Computed values

ZnBaC2O6 [R-3m, No. 166]
functional: PBEsol
single-crystal elastic constant C13: 48.96 GPa
single-crystal elastic constant C33: 92.24 GPa
single-crystal elastic constant C44: 12.33 GPa
Poisson's ratio (Hill): 0.354
longitudinal wave velocity of the polycrystalline aggregate: 5.243 km s⁻¹
shear sound speed (polycrystalline): 2.495 km s⁻¹

V2O2S [I41md]
functional: PBEsol
calculated bandgap energy: 0.0 eV

Al2NiCo [Pmn21, No. 31], in the CoNiSi2 lattice
functional: BLYP
net magnetization: 0.0 Bohr magnetons per atom

Ir3TiO8 [Cmmm, No. 65], uniaxially strained by -2% along [001]
functional: PBEsol
energy relative to the unstrained structure: 4.530 meV per atom
tension-positive uniaxial stress: -6.595 GPa

AgCaP [P-62m, No. 189], uniaxially strained by +1.5% along [0001]
functional: PBE
length of lattice vector a: 7.040 Å
lattice parameter c: 4.265 Å
crystallographic density Dx: 4.870 g/cm3
mean NN distance: 2.763 Å
minimum first-shell distance around P: 2.679 Å
longest P–neighbour distance in the first coordination sphere: 3.011 Å
measured: unstrained AgCaP (P-62m): a = 7.045, c = 4.174 Å (powder, Guinier X-ray diffraction)

Bi2AlIn [Pmmm, No. 47]
functional: PBE
mean atomic volume: 29 Å³/atom

Ti2SrBaO6 [Fm-3m, No. 225]
functional: r2SCAN
electron effective mass: 0.62 m_0

SrCaTi2O6 [P4/mmm]
functional: revPBE
remark: doubtful
orientationally averaged effective hole mass (harmonic average): 1.173 m_0

SnGe2Te3 [Cm, No. 8]
functional: PBE
length of lattice vector a: 19.01 Å
b lattice parameter: 4.318 Å
lattice parameter c: 4.512 Å
crystallographic density Dx: 5.914 g/cm3
mean NN distance: 2.896 Å
conventional unit-cell parameter β: 101.3 deg

HfZr5N6 [P-6m2], +1.5% shear strain between [0001] and [1-100]
functional: PET-OMat-S (machine-learned potential)
energy relative to the unstrained structure: 0.944 meV per atom
tangential stress: 1.655 GPa

Li4AgInSn2 [R-3m]
functional: PBE
mean atomic volume: 19 Å³/atom

Zn5MgSe3Te3 [P3m1, No. 156], strained +3.38% in shear between [11-20] and [0001]
functional: vdW-DF-cx
energy relative to the unstrained structure: 1.319 meV per atom
tangential stress: 0.477 GPa

NaKH2S2 [Pm, No. 6], -1.5% biaxial (001) strain at constant perpendicular cell length
functional: r2SCAN
min. optical phonon freq. at Γ (imag. as negative): 63.60 cm⁻¹
relative permittivity εr (electronic contribution, averaged over directions): 2.925
isotropically averaged refractive index n(λ → ∞): 1.710

GeSi3 [R3m, No. 160]
functional: Tersoff (force field)
mean atomic volume: 21 Å³/atom

AlGaCu2O4 [P-3m1, No. 164], under uniaxial strain of +1% in the [11-20] direction, other dimensions fixed
functional: LDA
electron effective mass: 0.54 m_0

α-Co [P63/mmc, No. 194], (0001) plane strained biaxially by +1.2%
functional: PBEsol
density of states within about 0.2 eV of the Fermi energy: 0.854 states/eV per atom
DOS spin polarization near EF: -62.07 %
maximum local spin moment: 1.597 Bohr magnetons
energy relative to the unstrained structure: 4.308 meV per atom
average in-plane stress (σxx + σyy)/2 (tensile > 0): 5.803 GPa
measured: unstrained Co (P63/mmc): ordered moment = 1.71 μB (powder, for Co)